According to r²SCAN, a neutral N interstitial defect (Nᵢ) in tetragonal TiMoAl₆ [#123] (cell size N_atoms = 32) has a density of states within about 0.4 eV of the Fermi energy of 0.285 states/eV per atom.
At the LDA level, neutral antisite Sc on the In sublattice (Sc_{In}) in tetragonal ScCo₂In [#123] (cell size N_atoms = 32) shows a density of states within about 0.4 eV of the Fermi energy of 0.614 states/eV per atom.
At the PBEsol level, a neutral C interstitial defect (Cᵢ) in tetragonal SrAu₂Ga₂ [#129] (cell size N_atoms = 30) shows a density of states within about 0.4 eV of the Fermi energy of 0.392 states/eV per atom.
At the LDA level, a Ni dopant on a vanadium site (Ni_{V}) in AlB2-type vanadium diboride [#191] (1/8 substitution) shows a density of states within about 0.4 eV of the Fermi energy of 0.404 states/eV per atom.
According to r2SCAN+SOC, rhombohedral Sc₃BiN [#166] has a density of states within about 0.4 eV of the Fermi energy of 0.891 states/eV per atom.
According to MVS, a Ta dopant on a Sc site (Ta_{Sc}) (next to 1 Pd, 4 Rh and 3 Zn) in rhombohedral Sc₄Rh₂PdZn [#166] (1/16 substitution) has a density of states within about 0.4 eV of the Fermi energy of 0.611 states/eV per atom.
According to BEEF-vdW, a Pb dopant on a Hf site (Pb_{Hf}) in hexagonal HfZr₃N₄ [#187] (1/4 substitution) has a density of states within about 0.4 eV of the Fermi energy of 0.288 states/eV per atom.
At the PBEsol level, an Ag dopant on a Cu site (Ag_{Cu}) in hexagonal BaMgCu₂ [#194] (1/16 substitution) shows a density of states within about 0.4 eV of the Fermi energy of 0.512 states/eV per atom.
At the SOGGA level, a neutral vacancy on the Ga sublattice (V_{Ga}) in tetragonal TaRh₂Ga [#123] (cell size N_atoms = 32) shows a density of states within about 0.4 eV of the Fermi energy of 0.575 states/eV per atom.
According to HSE06, rhombohedral Y₃GaN [#166] has a density of states within about 0.4 eV of the Fermi energy of 0.328 states/eV per atom.
At the r²SCAN level, a neutral H interstitial defect (Hᵢ) in trigonal LaRh₂P₂ [#154] (cell size N_atoms = 30) shows a density of states within about 0.4 eV of the Fermi energy of 0.479 states/eV per atom.
At the HSE12s level, a neutral In vacancy (next to 1 Ag, 12 Cu and 3 In) in AgCu8In3 [Cm] (36-atom cell) shows a density of states within about 0.4 eV of the Fermi energy of 0.288 states/eV per atom.
According to PBEsol, orthorhombic Ca₆Au₅Cu [#65] has a density of states within about 0.4 eV of the Fermi energy of 0.629 states/eV per atom.
At the HSE06 level, a N dopant on a P site (N_{P}) (site 1 of 2) in trigonal In₆P₂As₃Sb [#156] (1/6 substitution) shows a density of states within about 0.4 eV of the Fermi energy of 0.361 states/eV per atom.
At the r²SCAN level, triclinic Ir₃Cu₄Al₃ [#2] shows a density of states within about 0.4 eV of the Fermi energy of 0.433 states/eV per atom.
At the PBEsol level, a neutral N vacancy (site 3 of 3) in Hf4ZrC2N3 [I4mm] (50-atom cell) shows a density of states within about 0.4 eV of the Fermi energy of 0.249 states/eV per atom.
Experimentally, Mn3Pt (Pm-3m) has an ordered moment of 3 μB (for Mn, give or take 0.3, at 77 K, by neutron diffraction, on a powder). At the r²SCAN level, cubic Mn₃Pt [#221] shows a density of states within about 0.4 eV of the Fermi energy of 1.101 states/eV per atom, a near-E_F spin polarization of 28.23 % and a maximum spin magnetic moment on a single atom of 3.077 μB.
At the PBEsol level, neutral antisite Pd on the Pt sublattice (Pd_{Pt}) (site 1 of 2) in rhombohedral Ba₆Pt₂PdAu [#146] (cell size N_atoms = 30) shows a density of states within about 0.4 eV of the Fermi energy of 0.596 states/eV per atom.
According to HSE12, a neutral La-on-Ca antisite in CaLa2SbN [P4/mmm] (40-atom cell) has a density of states within about 0.4 eV of the Fermi energy of 0.446 states/eV per atom.
According to r2SCAN+SOC, a W dopant on a Sc site (W_{Sc}) in tetragonal ScZrN₂ [#123] (x_W = 25%) has a density of states within about 0.4 eV of the Fermi energy of 0.286 states/eV per atom.
According to HSE06, hexagonal CaAu₂Al [#194] has a density of states within about 0.4 eV of the Fermi energy of 0.304 states/eV per atom.
At the HSE12s level, In substituting for Sn in Au5Sn [R32] (1 in 4) shows a density of states within about 0.4 eV of the Fermi energy of 0.234 states/eV per atom.
At the r2SCAN+rVV10 level, neutral antisite Zr on the Ru sublattice (Zr_{Ru}) in tetragonal Zr₂RuGe₂ [#127] (cell size N_atoms = 30) shows a density of states within about 0.4 eV of the Fermi energy of 0.484 states/eV per atom.
At the r2SCAN+SOC level, tetragonal Y₅ScCu₄ [#123] shows a density of states within about 0.4 eV of the Fermi energy of 0.887 states/eV per atom.
At the vdW-DF2 level, a neutral vacancy on the Fe sublattice (V_{Fe}) (site 1 of 5) in orthorhombic Fe₇Co [#47] (cell size N_atoms = 32) shows a density of states within about 0.4 eV of the Fermi energy of 1.018 states/eV per atom, a near-E_F spin polarization of 4.76 % and a maximum spin magnetic moment on a single atom of 2.553 μB.
At the HSE06 level, Sb substituting for Sn (9-fold site) in Ca3Ni2Sn4 [C2/m] (1 in 16) shows a density of states within about 0.4 eV of the Fermi energy of 0.374 states/eV per atom.
At the BLYP level, neutral antisite Al on the Ir sublattice (Al_{Ir}) in tetragonal IrCoNi₂Al₄ [#107] (cell size N_atoms = 32) shows a density of states within about 0.4 eV of the Fermi energy of 0.465 states/eV per atom.
At the HSE06 level, Cd2Ge [Fm-3m] shows a density of states within about 0.4 eV of the Fermi energy of 0.166 states/eV per atom.
According to OFR2, tetragonal V₃Sn [#123] has a density of states within about 0.4 eV of the Fermi energy of 0.921 states/eV per atom.
According to rev-vdW-DF2, a neutral H interstitial defect (Hᵢ) in trigonal Sr₃Al₂SnO₉ [#164] (cell size N_atoms = 45) has a density of states within about 0.4 eV of the Fermi energy of 0.507 states/eV per atom.
According to r²SCAN, a neutral native Ba interstitial (Baᵢ) in cubic Ba₄SrSn₃O₁₂ [#229] (cell size N_atoms = 40) has a density of states within about 0.4 eV of the Fermi energy of 0.573 states/eV per atom.
According to HSE06, Zn3CuSn3SiP8 [C2] has a density of states within about 0.4 eV of the Fermi energy of 0.180 states/eV per atom.